Simulation summary

MACE-MPA-0 (machine-learned potential) run on Ga₂Zr₃Sc (#115) finished: average volume per atom = 20.8 A^3/atom
DFT-LDA run on MgRbN₃O₆ (#146) finished: average volume per atom = 11.6 A^3/atom
PET-OMAD-S (machine-learned potential) run on half-Heusler HfIrSb (F-43m) finished: average volume per atom = 20.6 A^3/atom
DFT (PBEsol) run on Cd₂MgSTe₂ (#8) finished: average volume per atom = 30.3 A^3/atom
SevenNet-0 (machine-learned potential) run on Nb2TiMo (Fm-3m) finished: average volume per atom = 17.2 A^3/atom
SevenNet-l3i5 (machine-learned potential) run on Nb₂O₃ (#15) finished: average volume per atom = 11.6 A^3/atom
DFT-LDA run on InCu₂ (#63), at 8 GPa finished: average volume per atom = 13.3 A^3/atom
hybrid DFT (HSE06) run on Ir₃Ru (#221) finished: average volume per atom = 13.8 A^3/atom
MACE-MPA-0 (machine-learned potential) run on Ir₃Nb (#194) finished: average volume per atom = 15.1 A^3/atom; vs lab value: Ir3Nb (Pm-3m): volume 14.75 Å³/atom (diffraction)
BEEF-vdW run on Ti₂HfGeC₄ (#156) finished: average volume per atom = 13.7 A^3/atom
DFT (r2SCAN) run on Zn₅MoSc₂ (#107) finished: average volume per atom = 16.3 A^3/atom
optB88-vdW run on AlWSe₂S₂ (#65) finished: average volume per atom = 20.9 A^3/atom
DFT (PBEsol) run on InZnAgHf (#99) finished: average volume per atom = 18.1 A^3/atom
DFT (PBEsol) run on GeSi₂ (#164), at 1.5 GPa finished: average volume per atom = 20.5 A^3/atom
MACE-MPA-0 (machine-learned potential) run on AlIn3NP2As (Pm) finished: average volume per atom = 22.0 A^3/atom
r2SCAN+D3(BJ) run on WSc₂Ba₃O₉ (#164) finished: average volume per atom = 13.9 A^3/atom
DFT (r2SCAN) run on GaN finished: average volume per atom = 11.4 A^3/atom; vs lab value: volume 11.52 Å³/atom (diffraction)
PET-OMAD-S (machine-learned potential) run on Zn₃RuCd₂ (#166) finished: average volume per atom = 15.8 A^3/atom
DFT (r2SCAN) run on Mg₂B (#164) finished: average volume per atom = 15.8 A^3/atom
HISS run on V2CrW3Pt6 (C2/m) (remark: not the ground state; doubtful) finished: average volume per atom = 14.9 A^3/atom
GFN1-xTB (tight binding) run on GeSiC₂ (#115), at 8 GPa finished: average volume per atom = 11.3 A^3/atom
GAM run on WMoSe₆ (#12) finished: average volume per atom = 23.5 A^3/atom
SCAN run on ZnMg₇ (#187) finished: average volume per atom = 21.0 A^3/atom
AM05 run on Heusler Co₂TiSi finished: average volume per atom = 11.4 A^3/atom